DFT results

Within r2SCAN+U, triclinic Tl<sub>4</sub>Ti<sub>3</sub>F<sub>13</sub> (P1) is found to have a mass density of 5.89 g/cm3 and an energy relative to competing phases of 33 meV/atom.

Within r2SCAN+U, rhombohedral Mg<sub>3</sub>Mn<sub>4</sub>O<sub>8</sub> (R-3m) is found to have a volume of 10.6 Å³/atom.

Within r²SCAN, Na2PbP4O12 (I4/mcm) is found to have a mass density of 3.74 g/cm3, an energy relative to competing phases of 16 meV/atom and a cohesive energy of 5.06 eV atom⁻¹.

monoclinic MoO<sub>3</sub>·H<sub>2</sub>O (Cm) was studied in r2SCAN+U+rVV10, where its net magnetization equals 0.00 μB/atom.

rhombohedral Ba<sub>2</sub>BN<sub>2</sub>Br (R-3m) was studied in r²SCAN, where its volume equals 25.5 Å³/atom.

monoclinic RbCaO<sub>3</sub>(O<sub>2</sub>)<sub>2</sub> (Pm) was studied in r²SCAN, where its enthalpy of formation equals -0.96 eV atom⁻¹.

When BaCuSF (P4/nmm) is measured, the band gap is 3.2 eV (optical measurement). BaCuSF (Cmcm) was studied in r²SCAN, where its calculated direct gap E<sub>g</sub>^dir equals 1.45 eV.

Within r²SCAN, hexagonal TmMg<sub>3</sub> (P6<sub>3</sub>/mmc) (no spin) is found to have a volume of 24.5 Å³/atom.

Within HSE06, K2LiVO4 (C2221) is found to have a calculated band-gap energy of 5.54 eV.

trigonal bismuth tellurobromide (BiTeBr) (P3m1) was studied in r2SCAN+D3, where its volume equals 35.2 Å³/atom.

Experimentally, NiP (Pbca) has a volume of 12.72 Å³/atom (diffraction). orthorhombic nickel monophosphide (NiP) (Cmc2<sub>1</sub>) was studied in PBE, where its volume equals 12.5 Å³/atom.

orthorhombic LiYZr<sub>2</sub>O<sub>6</sub> (Pmc2<sub>1</sub>) was studied in HSE06, where its calculated band-gap energy equals 6.05 eV.